DFT results

revPBE+D3 run on Bi4SeS5 (Pm), 2D form, number of layers: 1 (remark: doubtful) finished: electron affinity = 5.0 eV
rev-vdW-DF2 run on r-BN, 2D form, 2 ML (remark: doubtful) finished: electron affinity = 1.4 eV [experimental value: BN (cubic, F-43m): electron affinity -0.3 eV]
PBE+D3 run on 3C-GaP (1 1 0) surface, 11.5-Å-thick slab finished: electron affinity = 4.2 eV [experimental value: electron affinity 3.45 eV (single crystal, (110) face, cleaved surface, approximate preliminary value, photoemission)]
HSE06@PBE run on scheelite CaWO4 (0 0 1) surface, 5.8-Å-thick slab finished: electron affinity = 2.7 eV
LDA run on Al2GaP2As (11-20) surface (P3m1), 5.9-Å-thick slab finished: electron affinity = 5.3 eV
LDA run on MgZnO2 (P-6m2), (11-20) surface, 5.3 Å film finished: electron affinity = 3.3 eV
PBE run on BiSbSe2Te, sheet finished: electron affinity = 4.8 eV
PBE run on AgCuS2 (P21/c), (010) surface, 7.0 Å film finished: electron affinity = 5.3 eV
PBE run on ZnGeN2 (R3m), (11-20) surface, 6.4 Å film finished: electron affinity = 4.9 eV
LDA run on tetragonal LaVO4 (1 1 0) surface, 10.5-Å-thick slab finished: electron affinity = 4.6 eV
PBEsol run on Mg3Zn2HgO6 (1 0 0) surface (C2), 14.7-Å-thick slab finished: electron affinity = 4.7 eV
HSE06 run on Pb2SeTe (R-3m), (11-20) surface, 9.0 Å film finished: electron affinity = 3.6 eV
RPBE run on diamond-cubic Ge (0 0 1) surface, H-capped slab of thickness 10.0 Å finished: electron affinity = 4.0 eV
PBE+D3 run on Sb2Se3, 2D form finished: electron affinity = 5.0 eV
rev-vdW-DF2 run on α-GeSe (Pnma), 2D form, number of layers: 1 finished: electron affinity = 3.5 eV [experimental value: GeSe (Pnma): electron affinity 4.27 eV (ionisation energy less the band gap)]
r²SCAN run on wurtzite InSb (P63mc), (11-20) surface, 4.6 Å film finished: electron affinity = 3.6 eV [experimental value: InSb (F-43m): electron affinity 4.59 eV (300 K)]
r²SCAN run on CuBiOTe (1 0 0) surface (P4/nmm), 4.0-Å-thick slab finished: electron affinity = 3.7 eV
LDA+U run on MgO, (001) film, about 8 Å thick, with Zn for the outermost Mg finished: electron affinity = 3.9 eV
PBE+D3(BJ) run on AgAlCl4 (C2/m), 2D form, 2 ML finished: electron affinity = 3.4 eV
PBE run on MoSeS, 2D form (remark: doubtful) finished: electron affinity = 4.2 eV
LDA run on Al2PAs (R3m), (11-20) surface, 9.9 Å film finished: electron affinity = 4.9 eV
MS2 run on LaYO3 (11-20) surface (P3m1), 7.6-Å-thick slab finished: electron affinity = 1.1 eV
PBEsol run on Rb2PtI6 (Fm-3m), (111) surface, 12.9 Å film finished: electron affinity = 4.9 eV
PBEsol run on SrS, thin film exposing the (110) face, with a thickness of about 8 Å finished: electron affinity = 1.9 eV